Calculated properties

Formula; Symmetry; System; Functional; Calculated energy band gap [eV]; measured
Sc3NiAu2; P-3m1; (10-10) surface plane, 8.0 Å film; r²SCAN; 0.00; -
Hf2PtNiSi2; R3m; (11-20) surface plane, 8.3 Å film; HSE06; 0.42; -
Ti4Pt4AlInSb2; I-4; -; PBEsol; 0.74; -
CaCdV2O7; C2; -; MVS; 3.57; -
L12 NbRu3; Pm-3m; (311) surface plane, 4.6 Å film; HSE06; 0.00; bulk NbRu3 (phase not stated): band gap 0 eV (a metal, no gap)
Cs2TlCl5; I4mm; (100) surface plane, 7.7 Å film; HISS+SOC; 4.31; -
PtPdNi2; R-3m; (11-20) surface plane, 8.0 Å film; HSE06; 0.00; -
Ag2Sb2Se5S; Cm; -; r²SCAN+D3(BJ); 0.00; -
Cu2HgSiSeTe3; Cm; -; HSEsol; 0.64; -
Hf5N4; R-3m; (10-11) surface plane, 8.2 Å film; TM; 0.00; -
PdCu3; P63/mmc; (10-10) surface plane, 9.0 Å film; r²SCAN+D3(BJ); 0.00; bulk PdCu3 (Fm-3m): band gap 0 eV (a metal, no gap)
CaCu3Si3GeO12; R-3; -; B3LYP; 4.07; -
perite PbBiO2Cl; -; (110) surface plane, 20.4 Å film; WC; 2.20; PbBiO2Cl (Cmcm): optical gap 2.45 eV (at an unstated temperature, by diffuse reflectance, on a powder)
Li8Be4Sn3Ge; P-43m; -; HSE06; 0.30; -
Li4CaSb2; R-3m; -; HISS+SOC; 1.21; -
InAl4N5; I-4; (100) surface plane, 3.5 Å film; r²SCAN+SOC; 0.71; Al0.8In0.2N (alloy, P63mc): band gap 4.24 eV (film, along c, 300 K, spectroscopic ellipsometry)
ScBiS2; C2/c; -; HSEsol; 0.00; -
HfTi2ZrO; P4/mmm; -; PBEsol; 0.00; -
BaIn3Bi; -; (100) film, about 7 Å thick; HSE06; 0.00; -
Sr2InAs2; Cmc21; -; r²SCAN; 0.00; -
Pd3Se4; C2/m; (110) surface plane, 10.9 Å film; r²SCAN; 0.00; -
Mg3Ag2Ga4Al2; P-3m1; -; r²SCAN+D4; 0.00; -
AlInGa2P3Sb; Pm; -; HSE06; 0.51; -
NaYSSe; R3m; (11-20) surface plane, 8.0 Å film; HISS; 3.58; -